{"compound": "AlB2-type manganese diboride", "system": "+1.5% uniaxial strain along [1-100], other dimensions held", "method": "EV93", "electronic density of states near the Fermi level (within about 0.4 eV) [states/eV per atom]": 0.211, "maximum local spin moment [Bohr magnetons]": 2.689, "observed": "unstrained MnB2 (P6/mmm): ordered moment 2.6 μB (powder, for Mn, neutron diffraction)"}
{"compound": "Sc2PdZn", "space_group": "Immm", "method": "HSE", "electronic density of states near the Fermi level (within about 0.4 eV) [states/eV per atom]": 0.493}
{"compound": "D022 tantalum trialuminide", "space_group": "I4/mmm, No. 139", "method": "LAK", "electronic density of states near the Fermi level (within about 0.4 eV) [states/eV per atom]": 0.160}
{"compound": "YAgCuIn", "space_group": "Imm2, No. 44", "method": "HSE12s", "electronic density of states near the Fermi level (within about 0.4 eV) [states/eV per atom]": 0.282}